[CHGNet 0.3.0 (machine-learned potential)] MnCoFe2 [R3m, No. 160], -1.5% biaxial strain in the (0001) plane: cell volume per atom = 10.4 Å^3/atom
[DFT-PBEsol] V3Al3N8 [Pm, No. 6], +1% biaxial strain in the (100) plane: cell volume per atom = 11.9 Å^3/atom
[DFT-PBE] BiSb [F-43m]: cell volume per atom = 45.6 Å^3/atom
[DFT-PBE] FeErRbSe3 [Cmcm, No. 63]: cell volume per atom = 28.7 Å^3/atom
[DFT (LDA)] MoZrSiN [R3m, No. 160]: cell volume per atom = 13.7 Å^3/atom
[DFT-PBE] fcc germanium, at 1.5 GPa: cell volume per atom = 19.6 Å^3/atom [experiment: Ge (Fd-3m) at ambient pressure: volume = 22.64 Å³/atom (298 K, diffraction)]
[MACE-MPA-0 (machine-learned potential)] HfCoGa5 [P4/mmm], +1% biaxial strain in the (001) plane: cell volume per atom = 16.2 Å^3/atom
[SevenNet-0 (machine-learned potential)] Nb2LiNaO6 [R3, No. 146]: cell volume per atom = 12.0 Å^3/atom
[DFT-PBEsol] Pt4GeSi3 [Pm], +1% biaxial strain in the (010) plane: cell volume per atom = 15.3 Å^3/atom
[DFT-r2SCAN] SnIn [Pm-3m, No. 221]: cell volume per atom = 27.0 Å^3/atom
[rev-vdW-DF2] Ti3ZrS4Se4 [P3m1, No. 156]: cell volume per atom = 21.4 Å^3/atom
[SevenNet-0 (machine-learned potential)] Ni3Pd2 [I4/mmm, No. 139] (remark: doubtful: it relaxed to a cell whose proportions differ from the given one's by over 8%): cell volume per atom = 12.8 Å^3/atom